Calculated properties

Hf3Nb2Ga3 (10-10) surface (space group P6_3/mcm) by r2SCAN => surface energy 2.1 J/m²
TiTa2Fe8Al (10-13) surface (space group P3m1) by r2SCAN => surface energy 2.6 J/m²
Fe2Pt (space group I4_1/amd) by r2SCAN+DMFT at 600 K with a fixed double counting => magnetic ions' share of the states at the poorer edge of the gap by DMFT, taken as 0 if there is no gap or a wide band sets it 0.00 %, mean lasting moment of the Fe atoms by DMFT 2.13 μB
Ba3SbBO3 (space group P63/mmc) by diffusion Monte Carlo on cohesion (with LDA's fixed nodes) => cohesive energy by diffusion Monte Carlo 5.32 eV per atom
LaThN2 (space group R-3m) by the RPA on the volume (on r2SCAN's orbitals) => volume by the RPA 17.78 Å³ per atom
Sc2Ni3P4 (space group P-4m2) by r2SCAN => bulk modulus 153 GPa
double perovskite Ba2YSbO6 (space group Fm-3m) by r2SCAN => net moment 0.0 μB per atom
MnCoAs (space group Pnma) by r2SCAN => bulk modulus 91 GPa
CaAg2Cd9 (space group I41/amd), (310) surface by r2SCAN (remark: perhaps lowered by a distortion) => surface energy 0.7 J/m²
MnVOF5·4H2O (space group P21) by r2SCAN+U+rVV10 => bulk modulus 22 GPa
ordered CdTe0.2Se0.8 (space group I-4) by G0W0 with spin-orbit coupling => calculated band gap 1.5 eV [expt.: CdTe0.2Se0.8 (alloy, P63mc): band gap 1.56 eV (film, optical absorption)]
Sr2Bi (space group I4/mmm) by rev-vdW-DF2 => energy of formation -0.8 eV per atom
V2CP MAX phase (10-10) surface by r2SCAN => work function 4.8 eV
ordered MgTe0.75Se0.25 (space group P-4m2) by r2SCAN+rVV10 => density 3.70 g/cm³, energy above competing phases 19 meV/atom, cohesive energy 3.31 eV/atom
Mg2VO3 (space group P-3m1) by r2SCAN+U => volume 10 Å³ per atom
KAs (space group P2_12_12_1) by r2SCAN => density 3.02 g/cm³, energy above competing phases -24 meV/atom, cohesive energy 2.45 eV/atom
HfZrC (100) surface (space group C2/m) by r2SCAN => work function 4.5 eV
Al2SiS (space group I-42d) by r2SCAN => energy of formation -0.4 eV per atom
HgIn2Te2 (space group Ibam) by derived from r2SCAN and from the RPA on formation and cohesion (on r2SCAN's orbitals) => disagreement between the RPA's formation energy and the functional's 0.006 eV per atom
ordered PbZr0.75Ti0.25O3 (space group Pm) by r2SCAN => density 7.84 g/cm³, energy above competing phases 29 meV/atom, cohesive energy 6.00 eV/atom
Zr3Cu4Ge4 (space group Immm) by PBEsol => bulk modulus 147 GPa
HfNbO4 (space group I41md) by r2SCAN => volume 12 Å³ per atom
Ta5Mo6Fe (001) surface (space group Immm) by r2SCAN => surface energy 2.8 J/m²
B2 FeCo by PBEsol => bulk modulus 219 GPa [expt.: bulk modulus 188 GPa (300 K)]
AgBO2 (space group Cc) by HSE06 => calculated band gap 2.8 eV
TlTmTe2 (space group R-3m) by HSE06+D3 => bulk modulus in HSE06 39 GPa, shear modulus in HSE06 25 GPa, Young's modulus in HSE06 61 GPa, mean sound speed 1.929 km/s, shear modulus of the softest plane and direction 14.3 GPa
Au4In3Sn2Sb (space group P3m1) by r2SCAN+rVV10 => bulk modulus 84 GPa
β-NaFeO2 by r2SCAN+U => net moment 0.0 μB per atom [expt.: NaFeO2 (R-3m): saturation moment per atom 1.25 μB (in a saturating field, pulsed-field magnetization to 25 T)]
Na2Sn2Se3 (space group I2_13) by HSE06 => calculated band gap 1.3 eV
Zr3SnO8 (space group P-43m) by evGW0 from r2SCAN => least direct gap by evGW0 6.36 eV
Y3ZnN (space group Pnma) by r2SCAN => net moment 0.0 μB per atom
Ni(NH3)2C2O4 (space group C2/c) by r2SCAN+rVV10 => energy of formation -0.8 eV per atom